titanium zinc silicide (TiZn₂Si) (P4/mmm) by rSCAN => energy of formation -0.3 eV per atom
Mg4GeSe5 (I4/m) by HISS => mean electron mass 0.15 electron masses
cesium potassium gold antimonide (CsKAuSb) (P2₁/m) by r²SCAN => volume 38 Å³ per atom
potassium sodium titanium telluride (K₂Na₂TiTe₄) (C222) by GGA-PBEsol => lowest optical phonon at the zone centre (negative if imaginary) -25.53 cm⁻¹
MgZnI₃Br (P1) by SCAN0 => theoretical smallest direct gap 5.211 eV
gallium aluminum phosphide (GaAl₂P₃) (Imm2) by GFN1-xTB (tight binding) => bulk modulus 67 GPa
Sn₅GeSi₄C₂ (Cm) by r²SCAN => highest zone-centre vibration of the computed cell 788.8 cm⁻¹, energy of mixing from Ge3Si2C and Sn3Si2C in the Imm2 structure 50.68 meV/atom
intermetallic CoCu₈ (I4/mmm) by GGA-PBEsol => bulk modulus 173 GPa
B₂NP (P4̄m2), -2% (001) biaxial strain by PET-OMat-S (machine-learned potential) => energy relative to the unstrained cell 10.59 meV/atom, mean in-plane stress, positive in tension -9.986 GPa
Mo₂SiGe₃ (Amm2) by HISS+SOC => volume 14 Å³ per atom
intermetallic Nb₂CoIr₃ (R3̄m) by r²SCAN (remark: doubtful) => energy of formation -0.3 eV per atom
intermetallic RhCu₂Ga (P4/mmm), uniaxially strained by +1% along [110] by GGA-PBEsol (remark: without LO-TO splitting) => top optical phonon 250 cm⁻¹
cesium potassium calcium arsenide (CsKCa₂As₂) (P4mm) by GGA-PBEsol => hole mass (harmonic mean over directions) 0.707 m_e, shear modulus (Hill average) 9.05 GPa, Young's modulus (Hill average) 23.96 GPa, elastic constant C11 46.74 GPa, elastic constant C12 6.00 GPa
Sr₂PbGe₃Sb₃As (Cm) by LAK => theoretical band gap 0.3 eV
LiHg₂TlSe₂S₂ (C2) by HSE => theoretical band gap 1.0 eV
beryllium mercury selenide (BeHg₄Se₅) (I4̄) by MACE-MPA-0 (machine-learned potential) (remark: without LO-TO splitting) => top optical phonon 433 cm⁻¹
Zr₂S₃Te (P3m1) by r²SCAN+rVV10 => density 4.532 g/cm³, mean distance to the nearest neighbour 2.621 Å, lattice constant a 3.744 Å, lattice constant c 12.26 Å, mean distance from the Zr site to its first shell of neighbours 2.568 Å
La3YO (Pm-3m), at 0.5 GPa by DFT-LDA => theoretical band gap 0.0 eV
XA-type Mn₂FeAl by MACE-MPA-0 (machine-learned potential) => shear modulus (Hill average) 64.97 GPa, Young's modulus (Hill average) 166.6 GPa, elastic constant C11 166.6 GPa, elastic constant C12 107.5 GPa, elastic constant C44 109.3 GPa, Poisson's ratio (Hill average) 0.282
intermetallic Ba₂Bi₃ (C2/m) by optB86b-vdW => theoretical band gap 0.0 eV [measured: Ba2Bi3 (Immm): band gap 0 eV (a metal, no gap)]
CaO2 (C2/c) by GGA-PBEsol => volume 12 Å³ per atom
β-tungsten monoboride (Cmcm) by HSE => volume 10 Å³ per atom [measured: WB (I41/amd): volume 10.27 Å³/atom (diffraction)]
Ba3Mn2O5 (Immm), on the lattice of Ba3Cu2O5 by HISS => theoretical band gap 0.0 eV
yttrium bismuth oxide (Y₂BiO₂) (I4/mmm), uniaxially strained by +1.5% along [100] by mBEEF => volume 20 Å³ per atom
Rb₂MgGeTe₄ (I4̄2m), +1.6% (100) biaxial strain by GGA-PBEsol => energy relative to the unstrained cell 2.196 meV/atom, mean in-plane stress, positive in tension 0.632 GPa
Ti₂Pd₂GeSi (R3m), (0001) in-plane biaxial strain of +2.4%, no out-of-plane cell relaxation by HSE => theoretical smallest direct gap 1.556 eV
strontium gallium niobium oxide (Sr₂GaNbO₆) (I4/m) by GGA-PBEsol (remark: doubtful: the cell is unstable against strain in DFT) => elastic constant C44 35.54 GPa, Poisson's ratio (Hill average) 0.341, longitudinal speed of sound in a polycrystal 6.531 km/s, transverse speed of sound in a polycrystal 3.205 km/s, elastic Debye temperature 465.8 K
ZrNiCuSi2 (I-4m2), +2.4% uniaxial strain along [100] by HISS => density of states within about 0.2 eV of the Fermi level 0.189 states/eV per atom, energy relative to the unstrained cell 5.196 meV/atom, uniaxial stress, positive in tension 5.210 GPa
RbClF₂ (R3̄m) by GGA-PBEsol => elastic constant C11 22.52 GPa, elastic constant C12 13.02 GPa, elastic constant C13 13.07 GPa, elastic constant C33 20.11 GPa, elastic constant C44 -1.26 GPa
calcium magnesium tin oxide (CaMgSn₂O₆) (R3) by rigid-ion Morse (force field) => bulk modulus 138 GPa
CaSc2ZrO6 (R3), at 2.5 GPa by HSE => theoretical band gap 6.1 eV
cubic boron arsenide, under +1.12% shear between [110] and [001] by r²SCAN => mean distance to the nearest neighbour 2.065 Å, shortest distance from As to its first shell of neighbours 2.065 Å, longest distance from As to its first shell of neighbours 2.080 Å